formula & symmetry & case & functional & remark & result & measured \\
\hline
intermetallic MgLa$_2$Co$_2$ & Immm & - & AM05 & - & D(E) averaged from about 0.2 eV below to about 0.2 eV above E$_F$ 0.786 states/eV per atom & - \\
AgGaO2 & Pna21 & (010) surface, 7.1 Å film & PBEsol & - & EA 5.69 eV & - \\
ordered BaMnAl$_{2.5}$In$_{0.5}$ & I4/mmm & - & r2SCAN & - & theoretical electronic band gap 0.00 eV & - \\
ordered Mg$_{0.25}$Cd$_{0.75}$S & P$\bar{4}$3m & - & PBEsol+D3(BJ) & - & bulk modulus K 62 GPa & - \\
Zn2PN3 & Cmc21 & - & PBEsol & - & a-axis length 9.306 Å; b 5.434 Å; unit-cell parameter c 4.939 Å; crystallographic density D$_x$ 5.418 g/cm3; mean nearest-neighbor separation 1.757 Å; average nearest-neighbor distance around P (CN = 4) 1.666 Å & a = 9.418, b = 5.44, c = 4.948 Å (powder X-ray diffraction, on the paper's own axes) \\
orthorhombic perovskite NaCoF$_3$ & - & (0 0 1)-oriented surface, 10.7 Å thick film & PBEsol & not the ground state & specific surface energy 0.51 J/m^2 & - \\
ordered NbW$_{0.8}$Mo$_{0.2}$ & P4/mmm & (1 0 1)-oriented surface, 6.3 Å thick film & HSE06 & - & work function Φ 3.87 eV & - \\
intermetallic CaAuBi$_2$ & P4/nmm & - & PBEsol & - & D(E) averaged from about 0.2 eV below to about 0.2 eV above E$_F$ 0.512 states/eV per atom; Voigt–Reuss–Hill shear modulus 15.61 GPa; Hill Young's modulus E$_H$ 42.78 GPa; single-crystal elastic constant C11 77.49 GPa; single-crystal elastic constant C12 40.94 GPa; single-crystal elastic constant C13 44.84 GPa & - \\
HfPt2 & - & (101) film, about 13 Å thick ({301} on the underlying tetragonal axes), with Pd for the outermost Pt & HSE06 & - & work function Φ 4.31 eV & - \\
AlB$_2$P$_2$As & - & thin film exposing the (100) face, approximately 9 Å thick, indexed in the ordered unit cell, with N on the outermost As sites & LDA & - & work function Φ 5.01 eV & - \\
Gd2CoAl4Ge2 & I4/mmm & (001) surface, 9.7 Å film & HSE12s & doubtful & spin polarization P close to the Fermi level 69.75 % & - \\
stannite Cu$_2$HgSiTe$_4$ & - & $\mathrm{Mo_{Si}}$ defect, 1 of 5 replaced & PBEsol & - & M$_{tot}$ per cell 1.973 Bohr magnetons; largest local magnetic moment (spin contribution) 1.264 Bohr magnetons & - \\
CsAuSe$_3$ (cesium gold selenide) & C2/c & (0 0 1)-oriented surface, 10.6 Å thick film & HISS+SOC & - & IP 5.76 eV & - \\
ScU$_3$Cu$_8$Si$_8$ (scandium uranium copper silicide) & I4mm & - & PET-OMat-S (machine-learned potential) & - & polycrystalline transverse sound velocity 1.956 km/s; Debye temperature from elastic wave velocities 263.7 K & - \\
Zr$_5$Te$_4$ (zirconium telluride) & I4/m & - & HSE06 & - & D(E) averaged from about 0.4 eV below to about 0.4 eV above E$_F$ 0.513 states/eV per atom & - \\
LiAlS$_2$ (lithium aluminum sulfide) & I$\bar{4}$2d & - & WC & - & E$_{form}$ -1.34 eV per atom & - \\
intermetallic MnFeCo$_2$ & I$\bar{4}$m2 & - & MEAM (force field) & - & bulk modulus K 193 GPa & - \\
Ti$_2$Pt$_2$NiCuAl$_2$ & P$\bar{4}$m2 & $\mathrm{Ga_{Ni}}$ defect, 1 of 4 replaced & r2SCAN & - & a-axis length 4.331 Å; unit-cell parameter c 6.085 Å; mean dopant-site bond length (CN = 8) 2.701 Å; relative change in mean atomic volume 1.183 % & - \\
intermetallic Nb$_8$V$_2$Mo & C2/m & (1 0 0)-oriented surface, 22.6 Å thick film & MACE-MPA-0 (machine-learned potential) & - & specific surface energy 2.27 J/m^2 & - \\
Ti4AlN3 & P63/mmc & Ni substituting for Ti (6-fold site), 12.5% Ni & r2SCAN & - & a-axis length 2.981 Å; unit-cell parameter c 23.40 Å; relative change in mean atomic volume 0.433 % & - \\
intermetallic Hf$_2$WCr$_3$ & R$\bar{3}$m & neutral $\mathrm{Cr_{Hf}}$ defect, 24-atom cell, chemical potentials of the pure elements & r²SCAN+rVV10 & doubtful & E$_f$ 1.85 eV & - \\
arsenopyrite-type RhP2 & P21/c & - & PBEsol & - & average volume per atom 14.9 Å³ per atom & - \\
Ga$_3$Al$_2$N$_2$P$_3$ & I$\bar{4}$m2 & neutral $\mathrm{Ga_{Al}}$ defect, 50-atom cell, chemical potentials of the pure elements & r2SCAN & - & E$_f$ 1.04 eV & - \\
Bi$_2$S$_2$Se & Immm & - & PBEsol & - & E$_{form}$ -0.33 eV per atom & - \\
intermetallic La$_2$Ru$_2$Zn & C2/m & neutral $\mathrm{Zn_{i}}$ defect, simulation box of 30 atoms & r²SCAN+SOC & - & D(E) averaged from about 0.4 eV below to about 0.4 eV above E$_F$ 0.619 states/eV per atom & - \\
Ti$_2$MnRh$_2$CoAl$_2$ & P$\bar{4}$m2 & $\mathrm{Ni_{Co}}$ defect, 1 of 4 replaced & HSE06 & - & energy of substitution -0.18 eV & - \\
SrNi2P2 & I4/mmm & (100) surface, 15.6 Å film & HISS & - & D(E) averaged from about 0.2 eV below to about 0.2 eV above E$_F$ 0.414 states/eV per atom & - \\
Sc$_2$Cu$_4$Ni$_2$Ge (scandium copper nickel germanide) & C2/m & - & SevenNet-0 (machine-learned potential) & - & average volume per atom 14.1 Å³ per atom & - \\
intermetallic Rh$_3$Ni & I4/mmm & (1 0 0)-oriented surface, 7.4 Å thick film & HSE06 & - & total magnetic moment per atom 0.92 μB per atom & - \\
Sc6P3As2Sb & C2/m & - & r²SCAN+SOC & - & D(E) averaged from about 0.4 eV below to about 0.4 eV above E$_F$ 0.141 states/eV per atom & - \\
LaIr$_2$SnSb (lanthanum iridium tin antimonide) & P4/nmm & (1 0 0)-oriented surface, 8.8 Å thick film & HISS+SOC & doubtful: it includes the strain energy of another functional's geometry & specific surface energy 1.21 J/m^2 & - \\
SiO$_2$ & P2$_1$/c & $\mathrm{Ge_{Si}}$ defect (site 3 of 4), 1 of 16 replaced & r2SCAN & - & energy of substitution 3.95 eV & - \\